First-principles data

crystal  space group  case  functional  remark  result  experiment
InAlP2  Pmm2, orthorhombic  -  r2SCAN  without LO-TO splitting  highest Γ-point phonon frequency 452 cm-1  -
Sn2Ge5C  Cmm2, orthorhombic  -0.8% (100) biaxial strain  SOGGA  -  calculated electronic band gap 0.0 eV  -
B4 zinc oxide  -  uniaxial [1-100] strain of -1%  r2SCAN  -  min. optical phonon freq. at Γ (imag. as negative) 90.43 cm-1; average lattice thermal conductivity at room temperature 49.65 W m⁻¹ K⁻¹; basal-plane (⊥ c) lattice thermal conductivity at room temperature 47.73 W m⁻¹ K⁻¹; lattice thermal conductivity κL along c at room temperature 53.48 W m⁻¹ K⁻¹; mean κ_lat of the monoisotopic crystal at room temperature 55.33 W m⁻¹ K⁻¹  unstrained ZnO (P63mc): thermal conductivity 0.6 W/(cm K), thermal conductivity 54 W/(m K) (single crystal, along c, 300 K); unstrained ZnO (wurtzite, P63mc): thermal conductivity 60 W/(m K) (in the basal plane)
MoIr3  P63/mmc  -  PBEsol+SOC  doubtful: it includes the strain energy of another functional's geometry  formation energy -0.3 eV atom⁻¹  -
MnRh4  I4/m, tetragonal  -  r2SCAN  not the ground state; without LO-TO splitting  highest Γ-point phonon frequency 221 cm-1  -
Li2ZnGeS4  I-42m, tetragonal  at the lattice parameters of Li2ZnGeSe4  DD-PBE0  -  calculated min. direct gap 3.318 eV  unstrained Li2ZnGeS4 (β, monoclinic, Pc): band gap 3.49 eV
Be2Zn3CdTe6  P1, triclinic  -  PBEsol  -  low-frequency dielectric constant 11  -
Ag2HfP2  P-3m1, trigonal  -  PBEsol  without LO-TO splitting  highest Γ-point phonon frequency 297 cm-1  -
Zn4TaPN6  Cm, monoclinic  at the lattice parameters of Zn4AsPN6  r2SCAN  without LO-TO splitting  highest Γ-point phonon frequency 950 cm-1  -
AgHS  Aem2, orthorhombic  -  r²SCAN+D3(BJ)  doubtful  lattice parameter b 7.427 Å  -
Zr2V2C3Si  Imm2, orthorhombic  -  r²SCAN+SOC  doubtful: it includes the strain energy of another functional's geometry  formation energy -0.3 eV atom⁻¹  -
WZrS2Se2  P3m1  +1.6% biaxial strain in the (0001) plane  optB88-vdW  -  calculated electronic band gap 0.0 eV  -
NaCl2F  P4/mmm, tetragonal  -  LDA  doubtful: the cell is unstable against strain in DFT  elastic stiffness constant C11 73.87 GPa; elastic stiffness constant C12 6.62 GPa; elastic stiffness constant C13 9.28 GPa; elastic stiffness constant C33 128.7 GPa; elastic stiffness constant C44 -8.17 GPa  -
CsCuCdS2  Cmme, orthorhombic  -  PBEsol  without LO-TO splitting  highest Γ-point phonon frequency 401 cm-1  -
magnesium polonide  F-43m, cubic  -  r²SCAN+rVV10+SOC  -  calculated min. direct gap 1.008 eV  -
La2Pd2SiAs  P-6m2  -  PET-OMAD-S (machine-learned potential)  without LO-TO splitting  highest Γ-point phonon frequency 267 cm-1  -
Sn2HfSiO8  Cmmm, orthorhombic  -  PBEsol  -  orientationally averaged effective hole mass (harmonic average) 1.767 m₀; isotropic shear modulus μ (Hill approximation) 110.6 GPa; VRH-averaged elastic modulus E 284.0 GPa; isotropic Poisson ratio (VRH) 0.284; longitudinal wave speed cL in a polycrystal 7.161 km/s  -
CuHg2InSe4  Cm, monoclinic  -  r2SCAN  -  volume 27 Å³/atom  -
Ba2LaTaO6  R-3, rhombohedral  -  PBEsol  without LO-TO splitting  highest Γ-point phonon frequency 773 cm-1  -
InGa4P3As2  Imm2, orthorhombic  at the lattice parameters of InAl4P3As2  HSE06  -  calculated electronic band gap 1.7 eV  -
Mg3ZnO4  P-43m  -  r2SCAN  -  average lattice thermal conductivity at room temperature 42.26 W m⁻¹ K⁻¹; mean κ_lat of the monoisotopic crystal at room temperature 45.96 W m⁻¹ K⁻¹  -
Nb3CrC4  Pm-3m, cubic  -  SCAN+rVV10  -  net spin moment 0.3 μB/atom  -
bismuth sulfochloride  P21/m, monoclinic  -  vdW-DF-C09  -  volume 27 Å³/atom  BiSCl (Pnma): volume 25.79 Å³/atom (diffraction)
Li3MoO3F3  R3, rhombohedral  pressure: 6 GPa  PBEsol  without LO-TO splitting  highest Γ-point phonon frequency 938 cm-1  -
HfRuCoAl  F-43m, cubic  -  OFR2  -  formation energy -0.7 eV atom⁻¹  -
Ca2CdTe3  P-3m1  -  r2SCAN  -  formation energy -1.4 eV atom⁻¹  -
V4GaGeC2  P-6m2, hexagonal  -  HSE12  -  volume 11 Å³/atom  -
GaAlSb2  R3m, rhombohedral  -  optB88-vdW  -  volume 30 Å³/atom  -
barium triselenide  Aea2, orthorhombic  -  HSE06  -  calculated electronic band gap 1.4 eV  BaSe3 (P-421m): band gap 1.6 eV (powder, optical absorption edge)
Ba2Bi3  Immm, orthorhombic  -  LDA (VWN)  -  electronic density of states near the Fermi level (within about 0.2 eV) 0.453 states/eV per atom  -
SnGeO4  Pmmm, orthorhombic  under uniaxial strain of +4.5% in the [100] direction, other dimensions fixed  r2SCAN  -  min. optical phonon freq. at Γ (imag. as negative) 93.96 cm-1  -
LaWO4  Cmmm, orthorhombic  at the lattice parameters of ScWO4  PBEsol  -  electronic density of states near the Fermi level (within about 0.2 eV) 0.275 states/eV per atom  -